{"compound": "bixbyite scandium oxide", "method": "SCAN", "lattice constant a [Å]": 9.817, "measured": "a = 9.845 Å (cubic)"}
{"compound": "Fe2Ge3", "space_group": "P-4c2", "method": "RPBE", "lattice constant a [Å]": 5.594, "lattice constant c [Å]": 9.077, "measured": "a = 5.599, c = 8.953 Å (single crystal, 298 K, single-crystal X-ray diffraction)"}
{"compound": "cesium silver indium chloride double perovskite", "space_group": "Fm-3m, cubic", "method": "HSE06+D3", "lattice constant a [Å]": 10.413, "measured": "a = 10.481 Å (cubic double perovskite (elpasolite), powder XRD)"}
{"compound": "K2CuIn3Se6", "space_group": "C2/c", "method": "r2SCAN+rVV10", "lattice constant a [Å]": 11.464, "lattice constant b [Å]": 11.473, "lattice constant c [Å]": 21.231, "cell angle β [degrees]": 97.87}
{"compound": "cobalt gallate", "space_group": "Imma, orthorhombic", "method": "vdW-DF2", "lattice constant a [Å]": 5.963, "lattice constant b [Å]": 6.114, "lattice constant c [Å]": 8.628}
{"compound": "AlTi2N", "space_group": "P63/mmc, hexagonal", "method": "r2SCAN0", "lattice constant a [Å]": 2.953, "lattice constant c [Å]": 13.547, "measured": "a = 2.991, c = 13.619 Å (H phase)"}
{"compound": "CuMnO2", "space_group": "C2/m", "method": "r2SCAN+U", "lattice constant a [Å]": 5.618, "lattice constant b [Å]": 2.895, "lattice constant c [Å]": 5.869, "cell angle β [degrees]": 103.96, "measured": "a = 5.592, b = 2.883, c = 5.892 Å (on the paper's own axes)"}
{"compound": "Bi3O4Cl", "space_group": "C2/c, monoclinic", "method": "r2SCAN meta-GGA", "lattice constant a [Å]": 19.450, "lattice constant b [Å]": 5.697, "lattice constant c [Å]": 5.732, "cell angle β [degrees]": 105.78}
{"compound": "α-tin selenide", "method": "vdW-DF-cx", "lattice constant a [Å]": 11.472, "lattice constant b [Å]": 4.170, "lattice constant c [Å]": 4.384, "measured": "a = 11.5, b = 4.1, c = 4.4 Å (orthorhombic, Pnma setting, powder X-ray diffraction, on the paper's own axes)"}
{"compound": "Sn3Hf5", "space_group": "P63/mcm, hexagonal", "method": "r2SCAN0", "lattice constant a [Å]": 8.391, "lattice constant c [Å]": 5.694, "measured": "a = 8.391, c = 5.823 Å (diffraction)"}
{"compound": "HgTlCl3", "space_group": "Pnma, orthorhombic", "method": "HSE06 hybrid DFT", "lattice constant a [Å]": 9.880, "lattice constant b [Å]": 4.493, "lattice constant c [Å]": 14.254, "measured": "a = 9.16, b = 4.355, c = 14.04 Å (powder X-ray diffraction, on the paper's own axes)"}
{"compound": "Li6Rb5B11O22", "space_group": "C2, monoclinic", "method": "optB88-vdW", "lattice constant a [Å]": 11.641, "lattice constant b [Å]": 7.131, "lattice constant c [Å]": 13.740, "cell angle β [degrees]": 106.55}
{"compound": "GdK3F6", "space_group": "P21/c, monoclinic", "method": "BLYP", "lattice constant a [Å]": 6.500, "lattice constant b [Å]": 6.733, "lattice constant c [Å]": 11.284, "cell angle β [degrees]": 124.17, "measured": "a = 6.376, b = 6.592 Å (single crystal, single-crystal X-ray diffraction, on the paper's own axes)"}
{"compound": "orthoferrite SmFeO3", "space_group": "Pnma, orthorhombic", "method": "vdW-DF2", "lattice constant a [Å]": 5.813, "lattice constant b [Å]": 7.854, "lattice constant c [Å]": 5.494, "measured": "a = 5.592, b = 7.706, c = 5.398 Å (diffraction, on the paper's own axes)"}
{"compound": "Ba4Au3Ge20", "space_group": "Pm-3n", "method": "vdW-DF2", "lattice constant a [Å]": 11.416, "measured": "a = 10.799 Å (diffraction)"}
{"compound": "magnesium oxide", "method": "rVV10", "lattice constant a [Å]": 4.254, "measured": "a = 4.21 Å (face-centered cubic, single crystal)"}
{"compound": "ZnNd2BaO5", "space_group": "I4/mcm, tetragonal", "method": "revPBE", "lattice constant a [Å]": 6.868, "lattice constant c [Å]": 11.762, "measured": "a = 6.763, c = 11.542 Å (300 K, neutron and synchrotron X-ray powder diffraction)"}
{"compound": "A15 IrV3", "method": "revTPSS", "lattice constant a [Å]": 4.739, "measured": "a = 4.788 Å (experimental value quoted from ICSD 104591)"}
{"compound": "cubic perovskite potassium cobalt fluoride", "method": "MS2", "lattice constant a [Å]": 4.063, "measured": "a = 4.08 Å (perovskite, cubic or pseudocubic cell)"}
{"compound": "Hg3Tl2S4", "space_group": "C2/c, monoclinic", "method": "vdW-DF2", "remark": "it relaxed far from the starting structure", "lattice constant a [Å]": 12.295, "lattice constant b [Å]": 7.001, "lattice constant c [Å]": 14.139, "cell angle β [degrees]": 110.08}
{"compound": "Heusler GaTiNi2", "space_group": "Fm-3m, cubic", "method": "BLYP", "lattice constant a [Å]": 5.978, "measured": "a = 5.88 Å (diffraction)"}
{"compound": "α-germanium telluride", "method": "AM05", "lattice constant a [Å]": 4.164, "lattice constant c [Å]": 10.539, "measured": "a = 4.19, c = 10.6 Å (rhombohedrally distorted NaCl type)"}
{"compound": "D8m pentavanadium trisilicide", "method": "HSE06 hybrid DFT", "lattice constant a [Å]": 9.302, "lattice constant c [Å]": 4.670, "measured": "a = 9.428, c = 4.755 Å (tetragonal)"}
{"compound": "rock-salt lutetium nitride", "method": "DFT (PBEsol)", "lattice constant a [Å]": 4.702, "measured": "a = 4.766 Å (rock-salt)"}